At the GW (G0W0 from PBEsol) level, rhombohedral Bi2Se3 (R-3m) shows a theoretical bandgap energy of 0.41 eV. Measurements on it find a band gap of 0.22 eV (rhombohedral tetradymite, 10 K, luminescence).
According to PBE+U, CsNa2Fe2F7 (I4/mmm) has an a-axis length of 4.284 Å and a unit-cell edge length c of 19.99 Å.
According to rigid-ion Morse (force field), alpha-quartz GeO2 (P3221, #154) (under an applied pressure of 3 GPa) has a volume of 14.3 Å³/atom. Measurements on GeO2 (P3121) at ambient pressure find a volume of 13.54 Å³/atom (298 K, diffraction).
According to PET-OMAD-S (machine-learned potential), Hf2WMo3N6 (P3m1) (-1.6% uniaxial strain along [0001]) has a volume of 10.4 Å³/atom.